First-principles data

Cd4Te3Se [P-43m]
functional: HSE06+D3(BJ)
calculated bandgap: 1.55 eV

Co4GeSi3 [P21], +3.6% uniaxial strain along [010], other dimensions held
functional: r2SCAN
mean NN distance: 2.301 Å
minimum distance from Co to its nearest neighbors: 2.286 Å
maximum distance from Co to its first-shell neighbors: 2.460 Å

BaMnAsCl [Cm], (001)-plane biaxial strain: +3.6%
functional: LDA
largest single-site spin moment (m_max): 3.944 μ_B

CdZnO2 [P3m1], -2.25% biaxial strain in the (0001) plane
functional: LDA
remark: without LO-TO splitting
highest optical phonon frequency at Γ: 583 cm^-1

BST50 (BaSrTi2O6) [Amm2], uniaxial strain ∥ [100]: +1%
functional: PBEsol
lattice constant a: 7.923 Å
b: 5.571 Å
lattice parameter c: 5.582 Å
calculated density: 5.616 g/cm3
mean NN distance: 2.070 Å
minimum distance from Ba to its nearest neighbors: 2.745 Å

SbNbC2 [P6_3mc]
functional: PBE
calculated density: 4.949 g/cm3
mean NN distance: 2.106 Å
lattice constant a: 3.397 Å
⟨d⟩ from the Nb site to its 4 NNs: 2.054 Å

InGa3Se2S2 [P3m1], (0001)-plane biaxial strain: -1.5%
functional: PBE+D4
calculated bandgap: 1.26 eV

PbSi4C3Ge2 [I-4m2]
functional: SCAN
calculated bandgap: 0.00 eV

IrCu [P-6m2], (0001)-plane biaxial strain: +2.25%
functional: PET-OMat-S (machine-learned potential)
V/N: 13.9 Å^3/atom

InGa3N4 [P-6m2], keeping the InAl3N4 lattice
functional: PBE
electron effective mass m*: 0.16 m0

TiS2, sheet, on the lattice of TiSe2
functional: PBEsol
electron affinity (EA): 5.71 eV

TiGeSi2N4O2 [P1], +2% strain along the [010] axis, no transverse cell relaxation
functional: PET-OMAD-S (machine-learned potential)
total energy per atom referenced to zero strain: 3.099 meV atom⁻¹
σ (uniaxial, tension positive): 3.770 GPa

Ga2NP [P-6m2], keeping the Al2NP lattice
functional: PBE+D3(BJ)
remark: doubtful: it relaxed to a cell whose proportions differ from the given one's by over 8%
calculated bandgap: 0.00 eV

fcc gold
functional: r2SCAN
V/N: 17.6 Å^3/atom
measured: volume = 16.96 Å³/atom (diffraction)

TiSSe, two-dimensional crystal, keeping the ZrSSe lattice
functional: PBE
remark: doubtful
electron affinity (EA): 5.52 eV

Ag3SBr [Fmm2]
functional: MS2
remark: doubtful: it includes the strain energy of another functional's geometry
total-energy difference E − E_R3: 10.80 meV atom⁻¹

WMoS4, two-dimensional crystal, under an in-plane biaxial strain of +1.5%
functional: PET-OMat-S (machine-learned potential)
remark: without LO-TO splitting
highest optical phonon frequency at Γ: 440 cm^-1

TaMo7N8 [P3m1]
functional: WC
V/N: 10.0 Å^3/atom

Co2HfSi2 [I4/mmm]
functional: PBEsol
D(E) averaged from about 0.2 eV below to about 0.2 eV above EF: 0.506 states/eV per atom

Ba3SrZr2O8 [Amm2]
functional: MACE-MPA-0 (machine-learned potential)
V/N: 17.2 Å^3/atom

erbium monosulfide (ErS) [Fm-3m], uniaxial strain ∥ [001]: +1.2%
functional: PBE
remark: not the ground state
V/N: 21.8 Å^3/atom
measured: unstrained ErS (Fm-3m): volume = 20.15 Å³/atom (diffraction)

Mg2TeS [P-4m2]
functional: PBE
calculated density: 3.061 g/cm3
mean NN distance: 2.582 Å
lattice constant a: 4.323 Å
lattice parameter c: 6.047 Å
⟨d⟩ from the Mg site to its 4 NNs: 2.643 Å

PbSn4Se5 [I4/mmm]
functional: PET-OMAD-S (machine-learned potential)
Voigt–Reuss–Hill shear modulus: 21.96 GPa
VRH-averaged elastic modulus E: 57.47 GPa
elastic stiffness coefficient c11: 79.83 GPa
elastic stiffness coefficient c12: 60.10 GPa
elastic stiffness coefficient c13: 10.20 GPa
elastic stiffness coefficient c33: 129.5 GPa

GaAlAsSb [Pmm2]
functional: PBEsol
V/N: 25.8 Å^3/atom